Calculations on V_Na^0 (site 2 of 2) in β-sodium disulfide ((0001)-oriented, in-plane biaxial strain of +1%, supercell size 32 atoms) with optB88-vdW yield a calculated max. energy gap near E_F of 1.438 eV and a calculated energy gap between occupied and unoccupied states of 0.000 eV.
With r²SCAN, we obtain for ordered Hf0.5Zr1.5Ga [No. 42] a mean atomic volume of 20 Å^3/atom.
With HSE06@PBE, we obtain for a (010)-oriented PbSnS2 surface [No. 38] (4.1-Å-thick slab) (remark: doubtful) a calculated direct band gap of 2.069 eV.
With GGA-PBEsol, we obtain for Cd6Se2STe3 [P31m] a Voigt–Reuss–Hill shear modulus of 14.19 GPa, a Young's modulus (Voigt–Reuss–Hill average) of 38.64 GPa, a maximum phonon frequency at Γ (simulation cell) of 260.5 cm^-1, an energy of mixing ΔE_mix (reference states: Cd2STe and Cd2SeTe, both in space group P3m1) of -1.124 meV/atom, a Poisson's ratio from the Hill-averaged bulk and shear moduli of 0.361 and a speed of sound (longitudinal, polycrystalline) of 3.394 km/s.
With LDA, we obtain for a sheet of ZrSnSe4 [C2/m] (4 layers) a near-Fermi-level density of states (DOS, window half-width ≈ 0.2 eV) of 0.284 states/eV per atom.
Calculations on the (11-20) surface of CrFeSeTe [P3m1] (7.7 Å film) with GGA-PBEsol yield a near-Fermi-level density of states (DOS, window half-width ≈ 0.2 eV) of 0.802 states/eV per atom, a near-E_F spin polarization of -31.39 % and a largest on-site spin moment of 2.617 Bohr magnetons.
With r²SCAN+D3(BJ), we obtain for beta-bismuth monoiodide a calculated max. energy gap near E_F of 0.832 eV and a calculated energy gap between occupied and unoccupied states of 0.832 eV. Measurements on it find a band gap of 0.14 eV (ARPES on cleaved).
With GGA-PBEsol, we obtain for NiPdSi [Amm2] a volumetric mass density of 8.534 g/cm³, an average nearest-neighbor distance of 2.339 Å, a lattice parameter a of 3.195 Å, a unit-cell edge length b of 11.20 Å, a c lattice constant of 6.303 Å and an average distance from Ni to its 4 nearest neighbors of 2.383 Å.
Calculations on V_Te^0 in a sheet of InGaSeTe (36 atoms/cell) with GGA-PBEsol (remark: doubtful) yield an electron affinity of 4.3 eV.
Calculations on Ga2AlP3 [No. 119] with PBE+D3 yield a calculated direct band gap of 1.806 eV.
Calculations on V_O^0 (next to 3 Mg and 1 Zn) in MgCdZnO3 [No. 156] (supercell size: 36 atoms, reference: pure elements) with GGA-PBEsol yield a defect formation energy of 5.2 eV.
Calculations on a (0001) film of Cu (about 15 Å thick, with Pd for the outermost Cu) with GGA-PBEsol yield a near-Fermi-level density of states (DOS, window half-width ≈ 0.2 eV) of 0.384 states/eV per atom.
Calculations on a two-dimensional crystal of TiSnS4 [No. 10] (1-layer) with RPBE yield an electron affinity of 6.1 eV.
With PBE+D3(BJ), we obtain for HfSnZrTiS8 [No. 10] a volumetric mass density of 4.561 g/cm³, an average nearest-neighbor distance of 2.506 Å, a lattice parameter a of 6.249 Å, a unit-cell edge length b of 3.570 Å, a c lattice constant of 11.31 Å and a cell angle beta (conventional cell) of 90.49 degrees.
With LDA, we obtain for a two-dimensional crystal of Zr2N2ClBr [No. 160] (2 ML) a cleavage energy E_cl of 0.2 J/m².
Calculations on a neutral S-on-W antisite in a sheet of WS2 (36-atom cell) with GGA-PBEsol yield an electron affinity of 4.8 eV.
Calculations on rock-salt calcium selenide with LDA yield an electron effective mass of 0.35 m_0.
With GGA-PBEsol, we obtain for a neutral Sc vacancy (site 2 of 3) in ScInN2 [P3m1] (36-atom cell, from the pure elements) (remark: doubtful) a defect formation energy of 9.0 eV.
Calculations on V_Zn^0 in defect chalcopyrite zinc thiogallate [No. 82] (supercell size: 35 atoms, reference: pure elements) with GGA-PBEsol yield a defect formation energy of 4.1 eV.
With GGA-PBE, we obtain for RbLaSi4 [C2221] (remark: doubtful: it includes the strain energy of another functional's geometry) an enthalpy of formation of -0.2 eV/atom.
With r²SCAN, we obtain for Y3GaO6 [No. 146] (remark: doubtful: it includes the strain energy of another functional's geometry) an energy of mixing ΔE_mix (reference states: Y2O3 and Ga2O3, both in space group R-3c) of 57.80 meV/atom.
With GGA-PBE, we obtain for a (11-20)-oriented YbTlSSe surface [No. 160] (4.2-Å-thick slab) (remark: doubtful) a near-Fermi-level density of states (DOS, window half-width ≈ 0.2 eV) of 1.081 states/eV per atom.
Calculations on Ni3RuGeSi [Pmn21] with r²SCAN yield an enthalpy of formation of -0.4 eV/atom.
With GGA-PBEsol, we obtain for a (100) film of WMoSi4 (about 8 Å thick ({001} on the underlying tetragonal axes)) a near-Fermi-level density of states (DOS, window half-width ≈ 0.2 eV) of 0.566 states/eV per atom.